Task: estimate the HSE06 hybrid DFT result for MgSb2O6 (space group P-31m).
Answer: calculated band gap 4.36 eV
In the lab, MgSb2O6 (P42/mnm) shows an optical gap of 4.3 eV (powder, optical).

Q: What does r2SCAN+rVV10 give for PrSbTe (space group P4/nmm)?
A: The heat of formation is -1.41 eV atom⁻¹.

Task: estimate the the Boltzmann equation for a metal (r2SCAN, scaled by Ziman's formula, with PBEsol's spin-orbit correction) result for intermetallic NaCuSn2 (space group Cmcm).
Answer: Ziman resistivity ρe-ph at T = 77 K 5.22 μΩ-cm

Q: What does r2SCAN+rVV10 give for InGe2Bi (space group I-42d)?
A: The volume is 30.4 A^3/atom.

Task: estimate the r2SCAN meta-GGA result for MgFe6Ge6 (magnesium iron germanide) (space group P6/mmm).
Answer: shear elastic modulus 75 GPa and Young's modulus E 187 GPa

Task: estimate the r2SCAN meta-GGA result for intermetallic YCu4Hg (space group F-43m).
Answer: heat of formation -0.25 eV atom⁻¹

Q: What does r2SCAN+rVV10 give for the (20-3) surface of Rh2In5 (space group C2/m)?
A: The surface energy γ is 1.19 J m⁻².

Task: estimate the r2SCAN meta-GGA result for SrTi2O5 (strontium titanium oxide) (space group C2).
Answer: bulk modulus B0 137 GPa

Q: What does Boltzmann equation in PET-OMat, on a structure that the potential relaxed and DFT didn't give for Tm3Au3Sb4 (thulium gold antimonide) (space group I-43d) (temperature: 300)?
A: The average phonon thermal conductivity at room temperature from Boltzmann transport with an ML potential is 0.94 W m⁻¹ K⁻¹, the lattice thermal conductivity along the most conductive direction at room temperature from the Boltzmann transport equation with a machine-learned potential is 0.94 W m⁻¹ K⁻¹, the lowest directional lattice thermal conductivity at room temperature from the Boltzmann transport equation with a machine-learning interatomic potential is 0.94 W m⁻¹ K⁻¹, the ratio of κL along the most conductive direction to that along the least conductive at room temperature (Boltzmann transport, ML interatomic potential) is 1.00, the MLIP-BTE average κ_lat at room temperature with no isotope scattering is 0.94 W m⁻¹ K⁻¹ and the MLIP-BTE average phonon linewidth normalized by frequency at room temperature is 2.15 %.

Task: estimate the r2SCAN meta-GGA result for langasite-type Ca3Ga3TaSi2O14.
Answer: high-frequency dielectric constant ε∞ (r2SCAN) 3.28

Task: estimate the DD-RSH-CAM with spin-orbit coupling result for BaYCuS3 (space group Cmcm).
Answer: calculated DD-RSH-CAM direct–fundamental gap difference Eg,dir − Eg 0.29 eV

Q: What does Boltzmann equation in r2SCAN give for Tb7RhI12 (space group R-3)?
A: The relative coherence contribution to the lattice thermal conductivity at room temperature (r2SCAN) is 12.78 %, the r2SCAN Boltzmann-transport lattice thermal conductivity anisotropy (highest/lowest direction) at room temperature is 1.10, the κ_lat along the lowest-conductivity axis (T = 300 K, BTE, r²SCAN) is 0.49 W m⁻¹ K⁻¹, the mean fractional phonon linewidth ⟨Γ/ω⟩ at room temperature from r²SCAN is 2.6 % and the average κL at room temperature (BTE, r2SCAN) is 0.50 W m⁻¹ K⁻¹.

Q: What does r2SCAN meta-GGA give for the (10-2) surface of Ag2PbS3 (silver lead sulfide) (space group P21/c)?
A: The surface energy γ is 0.05 J m⁻².

Q: What does r2SCAN meta-GGA give for MgZn4S5 (space group P3m1)?
A: The net spin moment is 0.00 μB/atom.

Q: What does r2SCAN+rVV10 give for ZrMo2O8 (zirconium molybdenum oxide) (space group C2/m)?
A: The lattice thermal conductivity along the a axis at room temperature from the Boltzmann transport equation with r2SCAN is 1.97 W m⁻¹ K⁻¹, the phonon thermal conductivity along b at room temperature from r²SCAN Boltzmann transport calculations is 2.56 W m⁻¹ K⁻¹, the c-axis κ_lat at room temperature from first-principles Boltzmann transport (r²SCAN) is 1.46 W m⁻¹ K⁻¹, the phonon mean free path at 50% cumulative lattice thermal conductivity at room temperature (BTE, r2SCAN) is 5.9 nm, the κL (avg., isotopically pure, 300 K, r2SCAN-BTE) is 2.00 W m⁻¹ K⁻¹ and the four-phonon contribution to the total scattering rate of heat-carrying phonons at room temperature (BTE, r2SCAN) is 27.0 %.

Q: What does r2SCAN meta-GGA give for antiperovskite Y3SnC(310) surface?
A: The surface energy γ is 1.34 J m⁻².

Q: What does HSE06 hybrid DFT give for pyrite-type PbO2 (space group Pa-3)?
A: The calculated band gap is 0.00 eV.
In the lab, PbO2 (β, P42/mnm) shows an optical gap of 1.7 eV.

Q: What does r2SCANh, of the electrons alone, at long wavelengths give for Sr2Nb2O7 (strontium niobium oxide) (space group Cmcm)?
A: The double refraction is 0.107 and the refractive index is 2.067.
When Sr2Nb2O7 (Cmc21) is measured, the refractive index is 2.16 (at 589 nm, middle principal value).

Q: What does r2SCAN meta-GGA give for Cu4CdZnSn2S8 (space group P-42m)?
A: The net spin moment is 0.00 μB/atom.

Q: What does r2SCAN+rVV10 give for MgAl2SiN4(210) surface (space group Pmn21)?
A: The surface energy γ is 2.53 J m⁻².

Q: What does r2SCAN meta-GGA give for ZrCoGe (zirconium cobalt germanide) (space group Pnma)?
A: The largest atomic magnetic moment is 1.18 μB, the saturation magnetisation μ_0M_s is 0.00 T, the magnitude of the spin polarisation P at the Fermi energy is 0.00 % and the energy change from FM to the most stable non-FM ordering is -10 meV per magnetic atom.

Task: estimate the r2SCAN meta-GGA result for MgScCrS4 (magnesium scandium chromium sulfide) (space group Imma).
Answer: volume 20.2 A^3/atom

Task: estimate the r2SCAN meta-GGA result for Ag2GeSeS2 (space group Cc).
Answer: volumetric mass density 5.11 g cm⁻³ and cohesive energy (E_coh) 3.28 eV atom⁻¹

Q: What does r2SCAN meta-GGA give for intermetallic Fe8Zn (space group I4/mmm)?
A: The heat of formation is 0.01 eV atom⁻¹.